Simulation summary

Ca4MgTe5 in Immm, +2% biaxial strain in the (001) plane by PBEsol => atomic volume 30.9 Å³/atom
CuV2Te4 in C2/m by r2SCAN => volumetric mass density 6.782 g/cm³, mean distance to the closest neighbouring atom 2.701 Å, lattice parameter a 14.12 Å, lattice constant b 3.966 Å, c 6.707 Å, β (conventional cell) 118.2 degrees
TiPdAl in P63/mmc by SCAN+rVV10 => ΔE$_f$ -0.82 eV atom⁻¹
B2NP in Pmn21, -2.25% uniaxial strain along [010] by GFN1-xTB (tight binding) => atomic volume 8.7 Å³/atom
Ga3Al2P5 in I-4m2 by r2SCAN (remark: without LO-TO splitting) => highest-frequency Γ mode without LO–TO splitting 478 cm^-1
strontium disilicide (SrSi$_2$) in P6$_3$/mmc by PBEsol+D3(BJ) (remark: doubtful: it includes the strain energy of another functional's geometry) => ΔE$_f$ -0.45 eV atom⁻¹; vs experimental value: SrSi2 (I41/amd): formation enthalpy = -120.9 kJ/mol (298 K, Knudsen effusion mass spectrometry and weight loss)
D022 Pd$_3$V, under biaxial strain of -2% in the (001) plane by HSE06 => ΔE vs. the undeformed cell 8.988 meV per atom
InCu$_5$P in P4/mmm by AM05 => ΔE$_f$ -0.04 eV atom⁻¹
ordered Na$_{0.5}$Li$_{0.5}$SnF$_3$ in R3 by r2SCAN (remark: doubtful) => static dielectric constant ε$_0$ 6.6
Al$_6$PdGe$_2$ in P$\bar{6}$2m by PET-OMAD-S (machine-learned potential) => bulk modulus B 88 GPa
TiWSSe3 in P3m1 by TM => average DOS within approximately ±0.2 eV of the Fermi level 0.301 states/eV per atom
RbPdO6Br in P312, on the lattice of CsPdO6Br by GW (G0W0 from HSE06) => theoretical bandgap energy 4.11 eV
molybdenum diarsenide (MoAs$_2$) in Pa$\bar{3}$ by vdW-DF-C09 => average DOS within approximately ±0.4 eV of the Fermi level 0.828 states/eV per atom, near-E$_F$ spin polarization 42.12 %, maximum spin magnetic moment on a single atom 2.024 μB
Al$_4$Ba in I4/mmm by PET-OMAD-S (machine-learned potential) => atomic volume 22.9 Å³/atom
InZnSr$_4$ in P4/mmm by HSE06 => average DOS within approximately ±0.2 eV of the Fermi level 0.692 states/eV per atom
ordered Rh$_3$As$_{0.5}$P$_{1.5}$ in Fmm2 by r2SCAN => ΔE$_f$ -0.69 eV atom⁻¹
FeMoHf$_2$ in Fm$\bar{3}$m by r2SCAN (remark: doubtful) => ⟨v$_F$⟩ 3.475 10⁵ m/s
Al$_2$Mo in Cmmm by r2SCAN => atomic volume 15.0 Å³/atom
SnCu$_2$Au in I$\bar{4}$m2 by PET-OMat-S (machine-learned potential) => atomic volume 16.2 Å³/atom
ordered Cd$_{0.4}$Hg$_{0.4}$Zn$_{0.2}$S in Cm by LDA => orientationally averaged effective hole mass (harmonic average) 0.190 m_e
InAlN2 in R-3m, +1.6% biaxial strain in the (11-20) plane by r2SCAN => atomic volume 10.7 Å³/atom
AlZnBO$_4$ in I$\bar{4}$ by r2SCAN => static dielectric constant ε$_0$ 6.7
Fe2RuCd3 in P4/mmm by PBEsol => ΔE$_f$ 0.45 eV atom⁻¹
BiSbTe3 in P2/m by rVV10 => atomic volume 35.2 Å³/atom
ScLaNa$_2$SeS$_3$ in Pm, under biaxial strain of -1% in the (010) plane by r²SCAN+rVV10 => theoretical minimum direct energy gap 2.178 eV
Hg$_2$CdS$_3$ in Imm2 by PBEsol => theoretical bandgap energy 0.00 eV
NaMgN in Ama2 by PBEsol => theoretical bandgap energy 0.00 eV
Bi$_2$MgTe$_4$ in R$\bar{3}$m, strained +1.2% in shear between [0001] and [1$\bar{1}$00] by SevenNet-l3i5+D3(BJ) (machine-learned potential) => ΔE vs. the undeformed cell 0.366 meV per atom, shear stress component 0.315 GPa
ordered Sr$_{0.5}$Ca$_{0.5}$Sc$_2$O$_4$ in F$\bar{4}$3m by PBEsol => mean electronic dielectric constant ε$_∞$ 4.144, orientationally averaged refractive index in the long-wavelength limit 2.036, refractive index difference n$_e$ − n$_o$ 0.000
Al$_2$PtMo in P4/mmm by r2SCAN => atomic volume 14.6 Å³/atom
VW$_4$N$_5$ in P$\bar{6}$m2 by MACE-MPA-0 (machine-learned potential) => lowest ω$_{opt}$(Γ) (< 0 if imaginary) 68.41 cm^-1
AlRuSr$_2$O$_6$ in Fm$\bar{3}$m by r²SCAN+SOC (remark: not the ground state) => maximum spin magnetic moment on a single atom 1.957 μB, magnitude of the largest atomic orbital magnetic moment 0.026 μB